DFT results

[r²SCAN+U+rVV10] Ag3CrCl8 (C222): net magnetization = 0.14 μB per atom
[DFT (r2SCAN)] HfNbO4 (I41md): net magnetization = 0.00 μB per atom
[DFT (r2SCAN)] Gd3 O1 Zn1 (Pm-3m, No. 221): net magnetization = 0.00 μB per atom
[DFT (r2SCAN)] CrCo2 (Cmcm): net magnetization = 1.05 μB per atom
[DFT (r2SCAN)] Co2 Mg1 Sc2 (Immm, No. 71): net magnetization = 0.00 μB per atom
[r²SCAN+U] Ag3 F8 Fe1 (P1, No. 1): net magnetization = 0.00 μB per atom
[DFT (r2SCAN)] Co2 Sc3 Sn3 (Cmcm, No. 63): net magnetization = 0.00 μB per atom
[DFT (r2SCAN)] Ga1 V2 Zn1 (P4/mmm, No. 123): net magnetization = 0.00 μB per atom
[DFT (r2SCAN)] Ag1 Cr2 Pt9 (P4/mmm, No. 123): net magnetization = 0.00 μB per atom
[DFT (r2SCAN)] Mn1 Sb1 (Pmma, No. 51): net magnetization = 0.00 μB per atom [observed: Mn1 Sb1 (P63/mmc): saturation moment per atom = 1.75 μB]
[r²SCAN+rVV10] Cr2 Ni1 Te6 (P-31m, No. 162): net magnetization = 0.00 μB per atom
[r²SCAN+U] La2MgMoO6 (P21/c): net magnetization = 0.00 μB per atom